| formula | space group | method | remark | highest optical phonon frequency at Γ [cm⁻¹] | measured |
|---|---|---|---|---|---|
| AlCuNi$_2$ | P4/mmm | r²SCAN | without LO-TO splitting | 332 | - |
| Ti$_2$SiC | P4/mmm | r²SCAN | without LO-TO splitting | 541 | - |
| VZrTa$_4$N$_6$ | P$\bar{6}$ | GGA-PBEsol | without LO-TO splitting | 703 | - |
| wolframite-type MgWO4 | P2/c | HSE | without LO-TO splitting | 941 | highest zone-centre phonon = 916.8 cm⁻¹ (wolframite, single crystal, Raman scattering) |